{"compound": "CaLaCdCu", "space_group": "F-43m", "method": "vdW-DF-C09", "volume [Å³ per atom]": 24}
{"compound": "Ba2SrSeO6", "space_group": "Fm-3m, no. 225", "method": "HSE06", "volume [Å³ per atom]": 15}
{"compound": "Ta4CSb2P", "space_group": "P-3m1, no. 164", "method": "OFR2", "volume [Å³ per atom]": 17}
{"compound": "Ti3RuPt2Fe3Al3", "space_group": "Imm2, no. 44", "method": "r2SCAN", "remark": "doubtful", "volume [Å³ per atom]": 13}
{"compound": "Na2CO3", "space_group": "P63/mcm, no. 193", "method": "r2SCAN", "volume [Å³ per atom]": 11, "lab value": "Na2CO3 (C2/m): volume 11.52 Å³/atom (diffraction)"}
{"compound": "ordered Ba0.5Sr0.25Ca0.25", "space_group": "P4mm, no. 99", "method": "r²SCAN+SOC", "volume [Å³ per atom]": 57}
{"compound": "Tl2SnPbS3 (thallium tin lead sulfide)", "space_group": "Cm, no. 8", "method": "PBEsol", "volume [Å³ per atom]": 26}
{"compound": "α-quartz SiO2", "system": "+0.5% uniaxial strain along [0001]", "method": "non-SCC DFTB (tight binding)", "volume [Å³ per atom]": 12, "lab value": "unstrained SiO2 (P3221): volume 12.54 Å³/atom (diffraction)"}
{"compound": "Sc-Ir-In compound Sc3Ir2In", "space_group": "P4/mmm, no. 123", "method": "PBEsol", "volume [Å³ per atom]": 18}
{"compound": "ordered Hf0.5Zr0.5O2", "space_group": "Cmmm, no. 65", "system": "+1.5% biaxial strain in the (100) plane", "method": "PET-MAD-S 1.6 (machine-learned potential)", "volume [Å³ per atom]": 13}
{"compound": "CsAcSe2 (cesium actinium selenide)", "space_group": "R-3m, no. 166", "method": "r²SCAN+D3(BJ)-ATM", "volume [Å³ per atom]": 38}
{"compound": "ordered Sc0.5Al0.5N", "space_group": "P4/nmm, no. 129", "method": "r²SCAN+D3(BJ)", "volume [Å³ per atom]": 10}
{"compound": "ScInAl2N4 (scandium indium aluminum nitride)", "space_group": "C2/m, no. 12", "system": "+1% biaxial strain in the (001) plane", "method": "PBEsol", "volume [Å³ per atom]": 10}
{"compound": "Ti2SiGe", "space_group": "Cmmm", "method": "LDA", "volume [Å³ per atom]": 15}
{"compound": "CuBC4N4", "space_group": "P-43m", "system": "-3% uniaxial strain along [001]", "method": "PBEsol", "volume [Å³ per atom]": 15}
{"compound": "Nb5Mo3C4 (niobium molybdenum carbide)", "space_group": "Cm, no. 8", "method": "r2SCAN", "volume [Å³ per atom]": 13}
{"compound": "Re-Ni compound ReNi2", "space_group": "Cmcm, no. 63", "method": "r²SCAN-L", "volume [Å³ per atom]": 12}
{"compound": "Co6Zn3Si2Ge", "space_group": "Cmmm, no. 65", "system": "-1% biaxial strain in the (001) plane", "method": "PBEsol", "volume [Å³ per atom]": 11}
{"compound": "RbAg3Se2 (rubidium silver selenide)", "space_group": "P-3m1, no. 164", "method": "r2SCAN", "volume [Å³ per atom]": 31, "lab value": "RbAg3Se2 (C2/m): volume 24.75 Å³/atom (diffraction)"}
{"compound": "RuPt7", "space_group": "Fm-3m", "method": "GFN1-xTB (tight binding)", "volume [Å³ per atom]": 17}
{"compound": "In4N3P", "space_group": "Cm, no. 8", "method": "PET-OMAD-S (machine-learned potential)", "volume [Å³ per atom]": 18}
{"compound": "Be2Cd3STe4", "space_group": "Imm2", "system": "at 4 GPa", "method": "PBEsol", "volume [Å³ per atom]": 25}
{"compound": "Li2CdGeSe2Te2", "space_group": "Fmm2, no. 42", "method": "MACE-MPA-0 (machine-learned potential)", "volume [Å³ per atom]": 29}
{"compound": "Ba-Mg-Ag-Zn compound BaMgAg2Zn", "space_group": "Imm2, no. 44", "method": "optB88-vdW", "volume [Å³ per atom]": 25}
{"compound": "Ca2IrSi (calcium iridium silicide)", "space_group": "Amm2, no. 38", "method": "r2SCAN", "volume [Å³ per atom]": 24}
{"compound": "Mg2ZrCu4Ge (magnesium zirconium copper germanide)", "space_group": "P4/mmm, no. 123", "method": "PBEsol", "volume [Å³ per atom]": 15}
{"compound": "Zr6ScGa2P3", "space_group": "C2/m", "method": "BEEF-vdW", "volume [Å³ per atom]": 20}
{"compound": "Bi12SnO20 (bismuth tin oxide)", "space_group": "I23, no. 197", "method": "r2SCAN", "volume [Å³ per atom]": 16}
{"compound": "rock-salt MgSe", "space_group": "Fm-3m", "method": "r²SCAN-L", "volume [Å³ per atom]": 20}
{"compound": "Sc-Pd-Ag compound Sc3Pd2Ag", "space_group": "P4/mmm, no. 123", "method": "HSE03", "volume [Å³ per atom]": 19}
{"compound": "LaNi4Zn2", "space_group": "I4/mmm", "method": "r²SCAN+rVV10", "volume [Å³ per atom]": 14}
{"compound": "w-AlN", "method": "PBEsol+D3", "volume [Å³ per atom]": 10, "lab value": "volume 10.43 Å³/atom (diffraction)"}